Calculated properties

HSE06@PBE run on InAlSe₃ (C2/m) finished: theoretical energy gap = 0.86 eV
r2SCAN+D3(BJ) run on zirconium ditelluride (Cmce) finished: E_f = -1.05 eV per atom; vs measured: ZrTe2 (P-3m1): formation enthalpy -294.1 kJ/mol (powder, 298.15 K, fluorine combustion calorimetry)
SevenNet-l3i5+D3(BJ) (machine-learned potential) run on As₂Te₂Se (R3m) finished: minimum optical phonon frequency ω_min at the Γ point (imaginary modes negative) = -43.49 cm-1
GFN1-xTB (tight binding) run on InGa5As6 (P3m1), -3% uniaxial strain along [0001], other dimensions held (remark: without LO-TO splitting) finished: ω_max(Γ) = 277 cm-1
r2SCAN meta-GGA run on AuAlSn₂ (P3̄m1), using the AuInSn₂ cell parameters finished: DOS within ~0.2 eV of EF = 0.379 states/eV per atom, avg. Fermi velocity vF = 9.681 10⁵ m/s
r2SCAN meta-GGA run on Nb₃AlC₂ (P6₃/mmc) finished: volume = 13.4 A^3/atom
CHGNet 0.3.0 (machine-learned potential) run on In₂Ga₃P₂As₃ (Imm2), [001] axis strained uniaxially by -1.5% finished: volume = 24.5 A^3/atom
DFT (PBE) run on RuCoNiSi₆ (P3m1), [112̄0] axis strained uniaxially by -1% finished: volume = 13.7 A^3/atom
MACE-MPA-0 (machine-learned potential) run on sillimanite (Al2SiO5) (Pnma) finished: volume = 10.7 A^3/atom; vs measured: volume 10.35 Å³/atom (diffraction)
DFT (PBEsol) run on layered lithium niobite, (112̄0) plane strained biaxially by +1% finished: minimum optical phonon frequency ω_min at the Γ point (imaginary modes negative) = 64.41 cm-1, mean electronic dielectric constant ε∞ = 8.526, long-wavelength index of refraction (isotropic average) = 2.920
DFT (PBE) run on TiCr₆Ge₆ (P6/mmm) finished: largest on-site spin moment = 0.000 Bohr magnetons
DFT (PBEsol) run on manganese niobate (P4₂/mnm), using the MgNb₂O₆ cell parameters finished: magnetic moment per atom = 0.56 μB per atom
PBE0 run on ordered Hf₀.₅Ti₀.₅O₂ (Cm) finished: theoretical min. direct gap = 5.591 eV
DFT (PBE) run on GaAlN2 (P3m1), +0.75% biaxial strain in the (0001) plane finished: volume = 11.3 A^3/atom
DFT (PBEsol) run on ordered In₀.₇₅Ga₀.₂₅Se (Cmmm), using the In₃GaTe₄ cell parameters finished: minimum optical phonon frequency ω_min at the Γ point (imaginary modes negative) = -68.81 cm-1
PBE+D3(BJ) run on In₃GaSe₂S₂ (P3m1), (0001) plane strained biaxially by -3% finished: hole eff. mass (directional harmonic avg.) = 0.314 m_e, elastic strain energy = 14.79 meV per atom, average in-plane stress (tensile positive) = -3.060 GPa
PET-MAD-S 1.6 (machine-learned potential) run on TlHgCl₃ (Pm3̄m) finished: longitudinal wave speed cL in a polycrystal = 2.977 km/s, polycrystalline transverse sound velocity = 1.428 km/s, Debye temperature from elastic constants = 155.7 K
DFT (PBE) run on cobalt monoboride (Pnma) finished: ρ_calc = 7.487 g/cm^3, nearest-neighbor distance averaged over all atoms = 1.961 Å, a = 5.160 Å, lattice parameter b = 3.061 Å, length of lattice vector c = 3.918 Å, mean Co-site bond distance (CN = 7) = 2.112 Å; vs measured: density 7.25 g/cm³ (orthorhombic), a = 5.247, b = 3.045, c = 3.954 Å (Guinier powder XRD, on the paper's own axes)
DFT (PBE) run on Sc2YAl2N5 (C2/m) finished: E_f = -1.45 eV per atom
DFT-LDA run on ordered ZnS₀.₆Te₀.₄ (I4/mmm) finished: volume = 18.7 A^3/atom
DFT (PBE) run on V₂NbTa₂C₅ (Immm), [010] axis strained uniaxially by +2.4% finished: theoretical energy gap = 0.00 eV
PW91 run on CuZn₂O₃ (Imm2) finished: theoretical energy gap = 0.00 eV
DFT (PBE) run on Li₃AgCl₃Br (I4mm), uniaxially strained by +2% along [110], zero transverse strain finished: nearest-neighbor distance averaged over all atoms = 2.530 Å, smallest first-neighbour distance of chlorine = 2.405 Å
SCAN run on 2H-copper gallium oxide finished: theoretical min. direct gap = 1.900 eV; vs measured: CuGaO2 (Pna21): band gap 1.47 eV (powder, diffuse reflectance absorption edge)